Calculated properties

Q: What does r²SCAN give for ZnRh2O4 (Fd-3m)?
A: The V/N is 11.1 A^3/atom.
Experiment gives it a volume of 11.12 Å³/atom (diffraction).

Q: What does r²SCAN give for Mn2CoGe (Imm2)?
A: The site magnetic moment (max.) is 3.50 μB, the magnetization is 0.00 T, the spin polarization ratio at the Fermi energy (absolute value) is 0.00 % and the energy change from FM to the most stable non-FM ordering is -43 meV per magnetic atom.
Experiment gives Mn2CoGe (F-43m) a saturation moment per atom of 0.7475 μB (polycrystal, 5 K, SQUID).

Task: estimate the r²SCAN result for orthorhombic Y<sub>2</sub>Ga<sub>3</sub>Si (Pmm2, orthorhombic).
Answer: crystal density 5.69 g/cm^3, decomposition energy ΔE<sub>d</sub> (compound minus competing phases) -5 meV atom⁻¹, cohesive energy (E<sub>coh</sub>) 4.33 eV/atom and D(E<sub>F</sub>) 0.30 per eV per atom

Q: What does r²SCAN+rVV10 give for the (100) face of tetragonal GaAlSb<sub>2</sub> (P-4m2, tetragonal)?
A: The semilocal ionisation potential IP = E<sub>vac</sub> − E<sub>V</sub> is 4.83 eV and the electron affinity χ from a semilocal functional is 4.01 eV.

Q: What does GGA-PBEsol give for tetragonal ScMo (P4/nmm, tetragonal)?
A: The compression modulus is 101 GPa.

Task: estimate the r²SCANh result for cubic indium digermanate.
Answer: computed minimum vertical gap between the valence and conduction bands 3.07 eV, crystal density 7.08 g/cm^3 and decomposition energy ΔE<sub>d</sub> (compound minus competing phases) -6 meV atom⁻¹
When In2Ge2O7 (C2/m) is measured, the band gap is 4.43 eV.

Task: estimate the G0W0 from r²SCAN result for trigonal BaBi<sub>2</sub>O<sub>6</sub> (P-31m, trigonal) (start: r²SCAN).
Answer: minimum direct gap from r²SCAN-based G₀W₀ 3.40 eV and energy difference between the lowest direct and fundamental quasiparticle gaps (G₀W₀, r²SCAN starting point) 0.06 eV
In experiments on it, the band gap is 1.93 eV (PbSb2O6 type).

Q: What does the study of adsorption in HSE06+D4 (starting from r²SCAN's structures) give for the (0001) face of T2-MgAl<sub>2</sub>C<sub>2</sub>?
A: The ΔE<sub>ads</sub>(CO) at the HSE06-D4 level is -1.13 eV.

Task: estimate the HSE06, as a correction to r²SCAN+rVV10 result for the (001) face of monoclinic NaTl(SO<sub>4</sub>)<sub>2</sub> (C2/m, monoclinic) (remark: about 2.0 eV more on a face of like energy).
Answer: IP_HSE06 7.17 eV and depth of the HSE06 conduction band minimum below the vacuum level 3.38 eV

Task: estimate the r²SCAN result for Fe13Ge3 (Pm-3m).
Answer: V/N 12.0 A^3/atom

Task: estimate the HSE06 result for triclinic potassium tetrasilicate (P-1, triclinic).
Answer: ΔH<sub>f</sub> -2.75 eV/atom
As measured, K2Si4O9 (P-1) has a formation enthalpy of -4315.8 kJ/mol (triclinic, 298 K).

Task: estimate the r²SCAN+rVV10 result for rhombohedral Tl<sub>2</sub>ZrI<sub>6</sub> (R-3, rhombohedral).
Answer: ΔH<sub>f</sub> -0.93 eV/atom